Computed values

DFT-PBE gives a sheet of SnSeTe a calculated bandgap energy of 0.0 eV.
DFT (LDA) predicts that TiZrCN [P4/mmm] has a calculated bandgap energy of 0.0 eV.
DFT-PBEsol predicts that Hf₂TiSe₆ [#164] (+2.4% (112̄0) biaxial strain) has a calculated bandgap energy of 0.0 eV.
DFT-PBEsol predicts that EuTiO₃ [#221] (-2.4% (110) biaxial strain) has a calculated bandgap energy of 0.0 eV.
DFT-PBE predicts that RbGeBrI₂ [#8] (uniaxial strain ∥ [001]: +1.2%) has a calculated bandgap energy of 1.5 eV.
RPBE gives PbGe2 [P-6m2] (on the lattice of SnGe2) a calculated bandgap energy of 0.0 eV.
DFT-r2SCAN predicts that ordered Cs₀.₅K₀.₅GeBr₃ [#6] has a calculated bandgap energy of 3.5 eV.
DFT-PBEsol gives Mg₂GeZnS₄ [#99] ([100]–[001] shear strain: +4.5%) a calculated bandgap energy of 0.0 eV.
DFT-HSE06 gives MgSnN₂ [#156] a calculated bandgap energy of 0.7 eV. In the lab, MgSnN2 (alloy, Fm-3m) shows a band gap of 2.3 eV.
GFN1-xTB (tight binding) gives ordered W₀.₂₅Mo₀.₇₅SSe [#156] (+3% [112̄0] uniaxial strain, lateral dimensions fixed) (remark: doubtful: it relaxed to a cell whose proportions differ from the given one's by over 8%) a calculated bandgap energy of 0.2 eV.
GW (G₀W₀@PBE) gives cubic HfO₂ a calculated bandgap energy of 5.2 eV. Experimentally, HfO2 (phase not stated) has a band gap of 6.0 eV (gate dielectric).
rev-vdW-DF2 gives GaAlNAs [#156] a calculated bandgap energy of 0.0 eV.
DFT-r2SCAN gives SrMgI₄ [#166] a calculated bandgap energy of 2.4 eV.
revPBE gives rock-salt AgCl a calculated bandgap energy of 1.3 eV. In experiments on AgCl (Fm-3m), the band gap is 3.2 eV (indirect).
DFT-PBE predicts that IrPtP₂F₂ [#156] (at 1.5 gigapascals) has a calculated bandgap energy of 0.0 eV.
optB88-vdW predicts that Fe5Pd4Pt [P4/mmm] has a calculated bandgap energy of 0.0 eV.
DFT-PBE gives orthorhombic tridymite (SiO₂) [#20] (+3% biaxial (100) strain at constant perpendicular cell length) a calculated bandgap energy of 5.3 eV. When unstrained SiO2 (amorphous, fused silica) is measured, the band gap is 9.0 eV (298 K).
HSE06@PBE predicts that GeSi₂ [#8] (+1.5% biaxial (001) strain at constant perpendicular cell length) has a calculated bandgap energy of 0.9 eV.
DFT-PBEsol gives η-AuSn₄ [#68] (+0.75% (010) biaxial strain) a calculated bandgap energy of 0.0 eV.
HSE06@PBE gives LiAlBiNbO6 [Pm] a calculated bandgap energy of 4.5 eV.
HSE06@PBE gives HYO₂ [#62] a calculated bandgap energy of 6.6 eV.
LDA+SOC predicts that ordered GaSb₀.₇₅P₀.₂₅ [#215] has a calculated bandgap energy of 0.0 eV.
GW (G₀W₀@PBEsol) gives ordered MoSe₀.₅Te₁.₅ [#156] (+2.4% (0001) biaxial strain) a calculated bandgap energy of 0.7 eV.
r2SCAN0 predicts that MgInAlO4 [R3m] has a calculated bandgap energy of 5.5 eV.
GW (G₀W₀@LDA) predicts that Al₃P₂As [#156] has a calculated bandgap energy of 1.8 eV.
SCAN predicts that ZnO [#216] has a calculated bandgap energy of 1.0 eV. In experiments on it, the band gap is 3.27 eV (zinc blende).
DFT-PBE predicts that BaCaSn2O6 [P4/mmm] has a calculated bandgap energy of 1.1 eV.
DFT-r2SCAN gives Ti₃Ir₃GeSi₂ [#189] a calculated bandgap energy of 0.0 eV.
HSE06+D3(BJ) predicts that perovskite SrTaNO₂ [#140] has a calculated bandgap energy of 2.1 eV. In experiments on it, the band gap is 2.1 eV (tetragonal perovskite, powder, diffuse reflectance).
HSE06+D3(BJ) predicts that In₆SbBi [#187] has a calculated bandgap energy of 0.0 eV.
DFT-r2SCAN predicts that Hf₄Ti₃N₇ [#12] (uniaxial strain ∥ [010]: +2%) has a calculated bandgap energy of 0.0 eV.
DFT-PBE predicts that ZrVN₂ [#123] has a calculated bandgap energy of 0.0 eV.